{"formula": "KCo2Se2", "sg": "I4/mmm, No. 139", "case": "at p = 1.5 GPa", "xc": "SevenNet-l3i5 (machine-learned potential)", "atomic volume [A^3/atom]": 19.6}
{"formula": "Y5N3P2", "sg": "R-3m, No. 166", "xc": "LDA", "atomic volume [A^3/atom]": 16.6}
{"formula": "NaLiCu2Te2", "sg": "P-3m1", "xc": "PET-OMAD-S (machine-learned potential)", "atomic volume [A^3/atom]": 20.5}
{"formula": "hexagonal close-packed Ti", "xc": "PBE", "atomic volume [A^3/atom]": 17.4, "measured": "volume = 17.66 Å³/atom (diffraction)"}
{"formula": "CuPt-ordered Ga0.5Al0.5As", "xc": "PET-OMAD-S (machine-learned potential)", "atomic volume [A^3/atom]": 22.8}
{"formula": "KAlTe2", "sg": "P3m1, No. 156", "xc": "SevenNet-0 (machine-learned potential)", "atomic volume [A^3/atom]": 39.7}
{"formula": "PtTaRu2", "sg": "Fm-3m, No. 225", "xc": "PET-OMAD-S (machine-learned potential)", "atomic volume [A^3/atom]": 14.9}
{"formula": "Ni2CuSn", "sg": "Amm2, No. 38", "xc": "r²SCAN", "atomic volume [A^3/atom]": 12.9, "measured": "Ni2CuSn (Fm-3m): volume = 13.05 Å³/atom (diffraction)"}
{"formula": "InB3N4", "sg": "P-43m, No. 215", "xc": "vdW-DF-cx", "atomic volume [A^3/atom]": 8.1}
{"formula": "TaNbMoP3", "sg": "Amm2", "case": "+2% uniaxial strain along [100]", "xc": "PET-MAD-S 1.6 (machine-learned potential)", "atomic volume [A^3/atom]": 15.4}
{"formula": "Cu3Ge", "sg": "P-6m2, No. 187", "case": "(0001)-plane biaxial strain: +1.5%", "xc": "PBEsol", "atomic volume [A^3/atom]": 13.1}
{"formula": "La2PbTiO6", "sg": "R-3, No. 148", "case": "(0001)-plane biaxial strain: +1.2%", "xc": "MACE-MPA-0+D3(BJ) (machine-learned potential)", "atomic volume [A^3/atom]": 15.1}
{"formula": "half-Heusler VRuSb", "xc": "LDA+SOC", "atomic volume [A^3/atom]": 17.4}
{"formula": "zinc-blende AlP", "sg": "F-43m, No. 216", "xc": "r²SCAN", "atomic volume [A^3/atom]": 20.6}
{"formula": "alpha-Zn3P2", "sg": "P42/nmc", "case": "-0.8% uniaxial strain along [100]", "xc": "SevenNet-l3i5 (machine-learned potential)", "atomic volume [A^3/atom]": 18.8, "measured": "unstrained Zn3P2 (P42/nmc): volume = 18.59 Å³/atom (diffraction)"}
{"formula": "Mo3ReS8", "sg": "Imm2, No. 44", "xc": "PBE+D3(BJ)", "atomic volume [A^3/atom]": 17.2}